DFT results

Task: estimate the DFT (r2SCAN) result for Cu24Al7As in Pm-3m.
Answer: shear modulus 48 GPa and Young's modulus 131 GPa

Q: What does hybrid DFT (HSE06) give for ZrTe2O8 in C2/m?
A: The theoretical band gap is 3.21 eV.

Task: estimate the hybrid DFT (HSE06) result for Al2PuN3 in Cmc2_1, #36.
Answer: theoretical least direct gap 1.71 eV

Q: What does DFT (r2SCAN) give for Ba6Mg20In3 in Imm2, #44?
A: The shear modulus is 22 GPa and the Young's modulus is 53 GPa.

Task: estimate the r2SCAN+rVV10 result for Ba2CuS3 in Immm, #71.
Answer: bulk modulus 52 GPa

Task: estimate the DFT (r2SCAN) result for Ag4Zn3 in I4/mmm, #139.
Answer: volume 15.8 Å³ per atom

Q: What does DFT (r2SCAN) give for a Li11CuMo6O24(1 0 -1) slab in P1, #1?
A: The surface energy is 0.46 J/m².

Task: estimate the r2SCAN+rVV10 result for ordered Ge0.125Si0.875 in Pbam, #55.
Answer: net magnetic moment 0.00 μB per atom

Task: estimate the DFT (r2SCAN) result for a TiTa2W3Re4(10-10) slab in R-3m, #166.
Answer: work function 4.21 eV

Task: estimate the DFT (r2SCAN) result for SiC in R-3m.
Answer: formation energy -0.22 eV per atom
Experiment gives SiC (F-43m) a formation enthalpy of -73.1 kJ/mol (give or take 0.033, at 298 K).

Task: estimate the r2SCAN+rVV10 result for a Rh4AgIn5(1 2 1) slab in P4/m, #83.
Answer: surface energy 1.32 J/m²

Q: What does r2SCAN+rVV10 give for an ordered Sb2Te0.5Se2.5(0 2 1) slab in Pmn2_1, #31?
A: The surface energy is 0.29 J/m².